Simulation summary

tetragonal BH2N in P43212, at 1.5 gigapascals / rVV10 / lowest zone-center optical phonon frequency (negative if imaginary) 61.55 cm^-1
ScRhIn5 in P4/mmm, -0.5% uniaxial strain along [100] / DFT (PBEsol) / density of states within about 0.2 eV of the Fermi energy 0.323 states/eV per atom / total energy per atom referenced to zero strain 0.205 meV atom⁻¹ / axial stress under uniaxial loading (tensile positive) -0.582 GPa
tetragonal CdHgMgPbSe4 in I-4, at 6 gigapascals / HSE06 hybrid DFT / dilatation ΔV/V -10.11 %
Zr2N2Te in P-3m1 / SCAN+rVV10 (remark: doubtful: it includes the strain energy of another functional's geometry) / ΔEf -1.7 eV atom⁻¹
monoclinic HfTe4W in Cm / HSE03 / density of states within about 0.2 eV of the Fermi energy 0.533 states/eV per atom
tetragonal Ni3Ta2 in P4/nmm / SevenNet-l3i5 (machine-learned potential) / bulk elastic modulus 188 GPa
trigonal ordered In0.125Ga0.875Se0.625S0.375 in P3m1 / PET-MAD-S 1.6+D3(BJ) (machine-learned potential) / atomic volume 24 A^3/atom
rock-salt OZn in Fm-3m, -1% axial strain in the [111] direction / mBJ / computed minimum direct energy gap 4.358 eV; vs experimental value: unstrained OZn (P63mc): band gap = 3.28 eV (powder, 300 K, photoluminescence)
rhombohedral Al4MnRh2 in R-3m, at the lattice parameters of MnCo2Al4 / DFT (PBEsol) / magnetic moment per atom 0.4 μ_B/atom
orthorhombic BiSc4Se3 in Pmmm / MACE-MPA-0 (machine-learned potential) / bulk elastic modulus 67 GPa
orthorhombic Ag2F5OP in Imm2 / HSE06 hybrid DFT / ΔEf -1.9 eV atom⁻¹
Sr2PtCd in R3m / r²SCAN+SOC (remark: doubtful) / average electron speed at the Fermi level 4.693 10⁵ m/s
Ta4Nb3 in P6/mmm / HSE06 hybrid DFT (remark: without LO-TO splitting) / highest Γ-point phonon frequency 322 cm^-1
rhombohedral CoPd2PtTe6 in R-3, at 1 gigapascals / SOGGA / computed VBM–CBM gap 0.0 eV
cubic GaPdRhTi in F-43m / PET-OMat-S (machine-learned potential) (remark: without LO-TO splitting) / highest Γ-point phonon frequency 204 cm^-1
NiGeO2 in P4/nmm / HSE06 hybrid DFT (remark: doubtful) / computed VBM–CBM gap 1.9 eV
monoclinic Fe4Ta4TiV3 in P2/m / r2SCAN meta-GGA / cell parameter a 4.954 angstrom / length of lattice vector b 5.048 angstrom / cell length c 6.652 angstrom / ρ_calc 11.46 g/cm^3 / mean NN distance 2.529 angstrom / lattice angle β of the conventional cell 90.00 deg
monoclinic BrI3Ta in C2/m / r²SCAN+D3(BJ) / Voigt–Reuss–Hill shear modulus 9.21 GPa / VRH Young's modulus 23.17 GPa / VRH Poisson's ratio 0.258
monoclinic CrMn3Nb2Ni6 in C2/m / r2SCAN meta-GGA (remark: doubtful) / atomic volume 13 A^3/atom
tetragonal Bi2OSeSr5 in P4/mmm / r2SCAN meta-GGA (remark: doubtful: two programs disagree under PBEsol) / ρ_calc 5.442 g/cm^3
trigonal Ba3FeMn2O9 in P3m1, +1.5% (0001) biaxial strain / HSE06 hybrid DFT / maximum local spin moment 3.913 μB
tetragonal InPbPt in P4/nmm / HSE06 hybrid DFT / computed VBM–CBM gap 0.0 eV
orthorhombic ordered Y2Si0.5Ge0.5Te in Cmmm / DFT (PBEsol) / atomic volume 26 A^3/atom
triclinic C8H10N2O6 in P1, at 4.5 gigapascals / evGW0@r²SCAN / computed minimum direct energy gap 5.383 eV
orthorhombic Al6Cu3Ni in Amm2 / HSE06 hybrid DFT / computed VBM–CBM gap 0.0 eV
Sn5Cd2Se3Te4 in Imm2 / PET-OMAD-S (machine-learned potential) / atomic volume 28 A^3/atom
Ba3Sr5Mg in Imm2, +0.75% biaxial strain in the (010) plane / r2SCAN meta-GGA / cell parameter a 5.096 angstrom / length of lattice vector b 13.69 angstrom / cell length c 13.97 angstrom / ρ_calc 2.979 g/cm^3 / mean NN distance 4.015 angstrom / shortest bond length from Mg to its first coordination sphere 3.930 angstrom
chalcopyrite AgAlTe2, at 4.5 gigapascals / DFT-LDA / atomic volume 27 A^3/atom; vs experimental value: AgAlTe2 (I-42d) at ambient pressure: volume = 29.31 Å³/atom (diffraction)
tetragonal Pb in I4/mmm / DFT (PBEsol) / density of states within about 0.2 eV of the Fermi energy 0.537 states/eV per atom / average electron speed at the Fermi level 13.98 10⁵ m/s / C11 45.05 GPa / C12 49.00 GPa / C13 42.23 GPa / C33 66.38 GPa
tetragonal O5Sc2Sr2 in P4/mmm, -3% axial strain in the [100] direction / SCAN+rVV10 (remark: doubtful) / hole eff. mass (directional harmonic avg.) 1.169 m₀
orthorhombic AlYZn in Imm2 / N12 / density of states within about 0.2 eV of the Fermi energy 0.654 states/eV per atom
trigonal As5GaSe6Te3 in P3m1, -3% (0001) biaxial strain / MACE-MPA-0+D3(BJ) (machine-learned potential) / total energy per atom referenced to zero strain 11.78 meV atom⁻¹ / avg. in-plane stress (+ = tension) -2.785 GPa